Simulation summary

RPA@r2SCAN run on AlGa4N5 [I4/m] finished: formation energy from the elements = -0.40 eV per atom
PBEsol run on BeAl2SiN4 [I-42m] finished: lowest ω_opt(Γ) (< 0 if imaginary) = 366.9 cm-1, average high-frequency dielectric constant = 4.628, static refractive index n(0) averaged over directions = 2.151, linear birefringence (e-ray index minus o-ray index) = 0.000
MACE-MPA-0 (machine-learned potential) run on CMo2Si [Pmn21] finished: bulk modulus B_0 = 234 GPa
HSE06 run on Au2Ti [I4/mmm], +2.4% (100) biaxial strain finished: theoretical bandgap = 0.00 eV
HSE06 run on GaIn3S3Se [Pm], -2% (001) biaxial strain finished: average volume per atom = 24.9 Å³ per atom
rVV10 run on GaMg4Sn [P4/mmm] finished: average volume per atom = 24.9 Å³ per atom
PET-OMat-S (machine-learned potential) run on MoRhRuSi [I4/mmm] finished: average volume per atom = 13.7 Å³ per atom
r2SCAN run on In4GaAs4Sb [R3m] (remark: without LO-TO splitting) finished: maximum zone-center phonon frequency (no LO-TO splitting) = 248 cm-1
HISS run on Nb2Zn [I4/mmm] finished: average DOS within approximately ±0.2 eV of the Fermi level = 0.616 states/eV per atom, mean Fermi speed = 3.974 10⁵ m/s
r2SCAN+D3(BJ) run on BiAsSe [C2/m], at 1.5 GPa finished: maximum distance from As to its first-shell neighbors = 2.453 Å, dilatation ΔV/V = -3.444 %
BLYP run on Ni2In-type barium fluoride finished: theoretical E_g^dir = 5.980 eV [measured: BaF2 (Fm-3m): smallest direct gap = 11.0 eV (far-UV reflectance)]
PBEsol run on Cu2SiSe2Te [Imm2] finished: lowest ω_opt(Γ) (< 0 if imaginary) = 52.47 cm-1
PBE0 run on Na4Se3S [P3m1] finished: theoretical bandgap = 2.33 eV
HSEsol run on SrScGa [P4/nmm], on the lattice of SrScSn finished: average DOS within approximately ±0.2 eV of the Fermi level = 0.335 states/eV per atom
PET-OMAD-S (machine-learned potential) run on As2In4PSb [P-42m] finished: average volume per atom = 29.0 Å³ per atom
r2SCAN-L run on GaIn3N3Sb [R3m] (remark: doubtful: it includes the strain energy of another functional's geometry) finished: formation energy from the elements = 0.01 eV per atom
PBEsol run on CSiSn2 [C2] (remark: without LO-TO splitting) finished: maximum zone-center phonon frequency (no LO-TO splitting) = 1094 cm-1
PBEsol run on AgAlCuS4Sc [I-4] finished: average high-frequency dielectric constant = 7.343, static refractive index n(0) averaged over directions = 2.710
PBEsol run on RbLiCdO2 [C2/m] finished: lowest ω_opt(Γ) (< 0 if imaginary) = 49.03 cm-1, average high-frequency dielectric constant = 3.938, static refractive index n(0) averaged over directions = 1.984
HSE06 run on YNi4Si [Cmmm], on the lattice of YNi4Al finished: theoretical bandgap = 0.00 eV
PET-OMat-S (machine-learned potential) run on Ti2VSi3 [Amm2], at 8 GPa finished: average volume per atom = 13.4 Å³ per atom
MS-B86bl run on AuHfLu2 [P4/mmm] finished: formation energy from the elements = -0.39 eV per atom
HISS run on BRh6Zr2 [Fm-3m] finished: theoretical bandgap = 0.00 eV
rVV10 run on Zr2S3Se [C2/m] finished: formation energy from the elements = -1.60 eV per atom
vdW-DF3-opt1 run on GaPd2Sc3 [P4/mmm] finished: average volume per atom = 17.7 Å³ per atom
r2SCAN run on LuTeH [P-6m2] finished: theoretical bandgap = 1.85 eV
HSE06 run on Mg5STe4 [Imm2] finished: theoretical E_g^dir = 2.882 eV
r2SCAN run on AlGa2Sb3 [P3m1] finished: lowest ω_opt(Γ) (< 0 if imaginary) = 30.47 cm-1
PBEsol run on MgPt6Pd [Fm-3m] finished: longitudinal acoustic velocity (polycrystalline average) = 4.383 km s⁻¹, transverse acoustic velocity v_T in polycrystalline form = 2.095 km s⁻¹, θ_D^el = 285.0 K
rev-vdW-DF2 run on H4KRb2Tl [Cmmm] finished: bulk modulus B_0 = 17 GPa
vdW-DF3-opt1 run on SnTe4Ti [P3m1] finished: average DOS within approximately ±0.2 eV of the Fermi level = 0.613 states/eV per atom
r2SCAN+SOC run on La2Ru4Sn3Zn [P-4m2] finished: theoretical bandgap = 0.00 eV